Q: What does AM05 give for PtCu$_{3}$ (Pm$\bar{3}$m)?
A: The volume is 12.3 Å³ per atom.

Q: What does r2SCAN give for Sc$_{5}$Pb$_{3}$ (P6$_{3}$/mcm)?
A: The volume is 24.2 Å³ per atom.
In the lab, Sc5Pb3 (P63/mcm) shows a volume of 23.90 Å³/atom (diffraction).

Q: What does LAK give for Mo3Sb7 (Im-3m)?
A: The volume is 23.3 Å³ per atom.

Task: estimate the LDA result for PdSe (P42/mbc).
Answer: volume 19.0 Å³ per atom
Experiment gives it a volume of 19.50 Å³/atom (153 K, diffraction).

Q: What does PBEsol give for tetragonal Na3SbS4 (P-421c)?
A: The volume is 22.6 Å³ per atom.
In experiments on it, the volume is 23.39 Å³/atom (diffraction).

Q: What does AM05 give for LiCa$_{3}$OsO$_{6}$ (R$\bar{3}$c)?
A: The volume is 11.9 Å³ per atom.
In experiments on it, the volume is 12.17 Å³/atom (290 K, diffraction).

Task: estimate the LDA result for CrB-type ZrPt.
Answer: volume 18.3 Å³ per atom
In the lab, ZrPt (Pm-3m) shows a volume of 18.13 Å³/atom (diffraction).

Task: estimate the r2SCAN result for rocksalt TiC.
Answer: volume 10.1 Å³ per atom
Experimentally, it has a volume of 10.13 Å³/atom (diffraction).

Q: What does r2SCAN+rVV10 give for B1 CrN?
A: The volume is 8.8 Å³ per atom.
When it is measured, the volume is 8.92 Å³/atom (diffraction).

Q: What does optB88-vdW give for AlH3 (R-3c)?
A: The volume is 8.5 Å³ per atom.
Experimentally, AlH3 (Pnnm) has a volume of 9.52 Å³/atom (293 K, diffraction).

Task: estimate the r2SCAN+D4 result for IrS2 (Pnma).
Answer: volume 16.6 Å³ per atom
In the lab, it shows a volume of 16.54 Å³/atom (diffraction).

Task: estimate the vdW-DF-cx result for SrAuSi$_{3}$ (I4mm).
Answer: volume 19.2 Å³ per atom

Q: What does HSEsol give for KYbSiS4 (P21)?
A: The volume is 23.8 Å³ per atom.
In the lab, it shows a volume of 24.10 Å³/atom (298 K, diffraction).

Task: estimate the HSE06 result for Ga4SnSe7 (Pc).
Answer: volume 27.1 Å³ per atom
In the lab, it shows a volume of 26.25 Å³/atom (293 K, diffraction).

Task: estimate the r2SCANh result for rutile-type IrO$_{2}$.
Answer: volume 10.6 Å³ per atom
When it is measured, the volume is 10.68 Å³/atom (diffraction).

Task: estimate the PBE0 result for AlOCl (Pmmn).
Answer: volume 16.7 Å³ per atom
As measured, AlOCl (Pmmn) has a volume of 16.71 Å³/atom (diffraction).